DFT results

tetragonal AgBaGe [P4/nmm]; r²SCAN; crystallographic density Dx: 6.292 g/cm3; mean NN distance: 2.962 Å; unit-cell edge length a: 4.697 Å; lattice parameter c: 7.603 Å; ⟨dNN⟩ (Ge site, 4-fold coordination): 2.751 Å
hexagonal GaLiPt [P63/mmc], constrained to the ZrPtGa lattice; optB88-vdW; mean density of states in a window of roughly ±0.2 eV centred on EF: 0.347 states/eV per atom
tetragonal CaMn2P2 [I4/mmm]; DFT-LDA; mean density of states in a window of roughly ±0.4 eV centred on EF: 0.873 states/eV per atom; electron spin polarization in an energy window around EF: -22.37 %; largest atomic spin magnetic moment: 0.826 Bohr magnetons [lab value: CaMn2P2 (P-3m1): ordered moment 4.2 μB (for Mn, give or take 0.5, at a low temperature, by neutron diffraction, on a single crystal)]
rhombohedral Cl3Ti [R-3], pressure: 3 GPa; TASK; mean density of states in a window of roughly ±0.2 eV centred on EF: 0.570 states/eV per atom; electron spin polarization in an energy window around EF: 100 %; largest atomic spin magnetic moment: 0.918 Bohr magnetons
orthorhombic AlAs4Ga2In [Pmm2]; MACE-MPA-0 (machine-learned potential); heat of formation: -0.34 eV/atom
trigonal Mg5O6Zn [P-3m1], pressure: 5 GPa; r²SCAN; (V − V0)/V0: -2.673 %
ZnHgAl [P4/nmm]; HSEsol+SOC (remark: doubtful); mean density of states in a window of roughly ±0.4 eV centred on EF: 0.263 states/eV per atom
LaAgOS [P4/nmm]; HSE; calculated energy band gap: 2.36 eV
orthorhombic MgO4SnZn [Imma]; r²SCAN; me*: 0.28 m_e
trigonal Se2Sr3Te [P-3m1]; r²SCAN; calculated energy band gap: 2.20 eV
TaTiN [P4/nmm]; HSE; V/N: 12.6 Å3/atom
MoAs2 [P-6m2]; HSE12s; V/N: 18.4 Å3/atom [lab value: MoAs2 (C2): volume 16.77 Å³/atom (diffraction)]
BaCaZnBi2 [Cmc21]; AK13; calculated smallest direct gap: 0.784 eV
tetragonal AgAlGeO4 [I-4]; r2SCAN+D3(BJ); average electronic part of the relative permittivity: 3.051; directionally averaged long-wavelength refractive index: 1.747; birefringence (ne − no): -0.001
tetragonal Ga2InN4Y [I-4]; HLE17; me*: 0.23 m_e
hexagonal AuIrMg4Sn2 [P-6m2]; LAK (remark: doubtful: it includes the strain energy of another functional's geometry); heat of formation: -0.30 eV/atom